Calculated properties

With DFT-PBEsol, we obtain for rhombohedral MoV2P3 in R32 a bulk modulus B of 204 GPa.
Calculations on orthorhombic CrSi2 in Fddd with rev-vdW-DF2 yield a bulk modulus B of 197 GPa. In experiments on CrSi2 (P6222), the bulk modulus is 172 GPa (single crystal).
With SevenNet-0 (machine-learned potential), we obtain for Zr2TiNbN4 in I4/mmm a bulk modulus B of 281 GPa.
With PET-MAD-S 1.6 (machine-learned potential), we obtain for trigonal Zn5CdS5Se in P3m1 a bulk modulus B of 69 GPa.